{"formula": "NbWSe3Te", "sg": "P3m1", "case": "As substituting for Se (site 3 of 3), under -1% of biaxial strain in the (0001) plane, 1 in 12", "xc": "rev-vdW-DF2", "lattice constant a [Å]": 3.401, "lattice constant c [Å]": 13.06, "mean distance from the doped site to its 3 nearest neighbours [Å]": 2.537, "change in volume per atom [%]": -0.950}
{"formula": "LaY2AlO6", "sg": "R3", "case": "N at the O position (next to 1 Al, 1 La and 2 Y), dopant: N, 16.7%", "xc": "r2SCAN", "lattice constant a [Å]": 5.599, "lattice constant c [Å]": 14.97, "mean distance from the doped site to its 4 nearest neighbours [Å]": 2.258, "change in volume per atom [%]": 1.694}
{"formula": "ordered NbAs0.25P0.75", "sg": "Cc", "case": "Ge at the P position (site 2 of 3), 1-in-12 replacement", "xc": "PBE", "lattice constant a [Å]": 9.599, "lattice constant b [Å]": 9.599, "lattice constant c [Å]": 6.223, "mean distance from the doped site to its 6 nearest neighbours [Å]": 2.631, "change in volume per atom [%]": 0.645}
{"formula": "Cu2InAlO4", "sg": "P-3m1", "xc": "PBE", "lattice constant a [Å]": 3.103, "lattice constant c [Å]": 11.65}
{"formula": "rock-salt SnTe", "xc": "PBEsol", "lattice constant a [Å]": 6.286, "density [g/cm³]": 6.586, "mean distance to the nearest neighbour [Å]": 3.143, "shortest distance between two atoms [Å]": 3.143, "measured": "a = 6.313 Å (300 K), density 6.45 g/cm³ (cubic)"}
{"formula": "MgCdZn4O6", "sg": "P3m1", "case": "In at the Zn position (site 4 of 4), 1-in-12 replacement", "xc": "PBE", "lattice constant a [Å]": 3.348, "lattice constant c [Å]": 16.38, "mean distance from the doped site to its 4 nearest neighbours [Å]": 2.108, "change in volume per atom [%]": 2.056}
{"formula": "SiO2", "sg": "P1", "case": "Ge substituting for Si (site 1 of 4), 1 in 8", "xc": "PBEsol", "lattice constant a [Å]": 4.954, "lattice constant b [Å]": 7.165, "lattice constant c [Å]": 7.085, "mean distance from the doped site to its 4 nearest neighbours [Å]": 1.745, "change in volume per atom [%]": 1.128}
{"formula": "GaAlN2", "sg": "P3m1", "xc": "LDA", "lattice constant a [Å]": 3.125, "lattice constant c [Å]": 10.11}
{"formula": "Ti2WAl9", "sg": "P4/mmm", "case": "Ga at the Al position (site 3 of 4), 1-in-18 replacement", "xc": "PBEsol", "lattice constant a [Å]": 3.965, "lattice constant c [Å]": 11.65, "mean distance from the doped site to its 12 nearest neighbours [Å]": 2.800, "change in volume per atom [%]": -0.174}
{"formula": "SnGe", "sg": "P3m1", "case": "Bi substituting for Sn (next to 4 Sn), 1 in 12", "xc": "PBEsol", "lattice constant a [Å]": 4.340, "lattice constant c [Å]": 10.72, "mean distance from the doped site to its 4 nearest neighbours [Å]": 2.887, "change in volume per atom [%]": 1.543}
{"formula": "TaNbN", "sg": "P3m1", "xc": "PBEsol", "lattice constant a [Å]": 3.100, "lattice constant c [Å]": 4.801, "density [g/cm³]": 11.96, "mean distance to the nearest neighbour [Å]": 2.152, "shortest distance between two atoms [Å]": 2.147}
{"formula": "Ta2Nb4C3N3", "sg": "P3m1", "xc": "PBE", "lattice constant a [Å]": 3.039, "lattice constant c [Å]": 16.46}
{"formula": "ordered Sc0.8Al0.2N", "sg": "R-3m", "case": "Zr at the Sc position (site 1 of 2), dopant: Zr, 8.33%", "xc": "PBEsol", "lattice constant a [Å]": 3.112, "lattice constant c [Å]": 37.98, "mean distance from the doped site to its 6 nearest neighbours [Å]": 2.211, "change in volume per atom [%]": 0.354}
{"formula": "SiSn", "sg": "Pmma", "case": "S substituting for Sn, 1 in 16", "xc": "PBE", "lattice constant a [Å]": 4.042, "lattice constant b [Å]": 4.233, "lattice constant c [Å]": 6.333, "mean distance from the doped site to its 4 nearest neighbours [Å]": 2.751, "change in volume per atom [%]": -2.234}
{"formula": "K2MnS2", "sg": "Ibam", "case": "Ba at the K position, dopant: Ba, 25%", "xc": "PBEsol", "lattice constant a [Å]": 6.674, "lattice constant b [Å]": 12.77, "lattice constant c [Å]": 6.013, "mean distance from the doped site to its 10 nearest neighbours [Å]": 3.362, "change in volume per atom [%]": -2.281}
{"formula": "ordered Mg0.5Hg0.5Se", "sg": "R3m", "xc": "PBE", "lattice constant a [Å]": 4.351, "lattice constant c [Å]": 21.06, "density [g/cm³]": 5.523, "mean distance to the nearest neighbour [Å]": 2.631, "mean distance from Se to its 4 nearest neighbours [Å]": 2.656}
{"formula": "Si", "case": "substitutional As impurity, 1-in-54 replacement", "xc": "PBE", "lattice constant a [Å]": 5.477, "mean distance from the doped site to its 4 nearest neighbours [Å]": 2.453, "change in volume per atom [%]": 0.029}
{"formula": "NbMoSe4", "sg": "P-6m2", "case": "In at the Mo position, 1-in-4 replacement", "xc": "r2SCAN+D3(BJ)", "lattice constant a [Å]": 3.458, "lattice constant c [Å]": 12.80, "mean distance from the doped site to its 6 nearest neighbours [Å]": 2.698, "change in volume per atom [%]": 4.015}
{"formula": "AuGaS2", "sg": "R3m", "xc": "PBE+D3(BJ)", "lattice constant a [Å]": 4.048, "lattice constant c [Å]": 18.77, "density [g/cm³]": 6.185, "mean distance to the nearest neighbour [Å]": 2.351, "mean spacing of the layers [Å]": 6.257}
{"formula": "Pt6ZnAl", "sg": "P4/mmm", "case": "Ge at the Al position, 1-in-4 replacement", "xc": "PBEsol", "lattice constant a [Å]": 3.883, "lattice constant c [Å]": 7.739, "mean distance from the doped site to its 12 nearest neighbours [Å]": 2.753, "change in volume per atom [%]": 0.371}
{"formula": "Ti3MoAl2N2", "sg": "P3m1", "xc": "PBE", "lattice constant a [Å]": 2.997, "lattice constant c [Å]": 13.58}
{"formula": "ordered NiGe0.5Si0.5", "sg": "Pmn21", "xc": "PBE", "lattice constant a [Å]": 3.392, "lattice constant b [Å]": 5.330, "lattice constant c [Å]": 5.741, "density [g/cm³]": 6.979, "mean distance to the nearest neighbour [Å]": 2.323, "shortest distance between two atoms [Å]": 2.279}
{"formula": "ordered W0.5Mo0.5Te2", "sg": "P-6m2", "case": "Sc at the W position, -1.6% (0001) epitaxial strain, dopant fraction 1/4", "xc": "rev-vdW-DF2", "lattice constant a [Å]": 3.478, "lattice constant c [Å]": 14.30, "mean distance from the doped site to its 6 nearest neighbours [Å]": 2.842, "change in volume per atom [%]": 0.674}
{"formula": "Ir4Mn3Al", "sg": "Im-3m", "xc": "PBEsol", "lattice constant a [Å]": 5.993}
{"formula": "BaSrTiSnO6", "sg": "F-43m", "case": "K substituting for Ba, 1 in 4", "xc": "LDA", "lattice constant a [Å]": 7.933, "mean distance from the doped site to its 12 nearest neighbours [Å]": 2.831, "change in volume per atom [%]": -0.517}
{"formula": "MoNi", "sg": "P4/mmm", "case": "W at the Mo position, 6.25% W-doped, under +1.6% (001) epitaxial strain", "xc": "PBEsol", "lattice constant a [Å]": 2.649, "lattice constant c [Å]": 3.675, "mean distance from the doped site to its 12 nearest neighbours [Å]": 2.631, "change in volume per atom [%]": -0.035}
{"formula": "TiAlAs", "sg": "Fdd2", "case": "at a (001) biaxial strain of +2.4%, indices referred to the ordered structure's axes", "xc": "PBE", "lattice constant a [Å]": 5.174, "lattice constant b [Å]": 9.105, "lattice constant c [Å]": 8.489}
{"formula": "Ta2O5", "sg": "Pmmn", "xc": "PBEsol", "lattice constant a [Å]": 3.848, "lattice constant b [Å]": 13.00, "lattice constant c [Å]": 3.874, "density [g/cm³]": 7.571, "mean distance to the nearest neighbour [Å]": 1.920, "shortest distance between two atoms [Å]": 1.890, "measured": "Ta2O5 (phase not stated): density 8.2 g/cm³ (given as specific gravity)"}
{"formula": "CoSi2", "sg": "R-3m", "case": "with -2.25% equibiaxial strain applied parallel to (111)", "xc": "PBEsol", "lattice constant a [Å]": 3.672, "lattice constant c [Å]": 9.393}
{"formula": "Ru3Rh", "sg": "P-6m2", "case": "Au substituting for Ru (next to 12 Ru), under -0.5% of biaxial strain in the (0001) plane, 16.7% Au", "xc": "PBE", "lattice constant a [Å]": 2.709, "lattice constant c [Å]": 8.926, "mean distance from the doped site to its 12 nearest neighbours [Å]": 2.812, "change in volume per atom [%]": 3.134}
{"formula": "BaPbGe2O6", "sg": "P4/mmm", "case": "Al at the Ge position, dopant: Al, 12.5%", "xc": "PBEsol", "lattice constant a [Å]": 5.475, "lattice constant c [Å]": 3.883, "mean distance from the doped site to its 6 nearest neighbours [Å]": 1.967, "change in volume per atom [%]": -0.416}
{"formula": "α-V2O5", "sg": "Pmmn", "xc": "PBEsol", "lattice constant a [Å]": 3.543, "lattice constant b [Å]": 11.59, "lattice constant c [Å]": 4.260, "density [g/cm³]": 3.454, "mean distance to the nearest neighbour [Å]": 1.696, "shortest distance between two atoms [Å]": 1.590, "measured": "a = 3.562 Å (12 K, X-ray powder diffraction, on the paper's own axes), density 3.357 g/cm³"}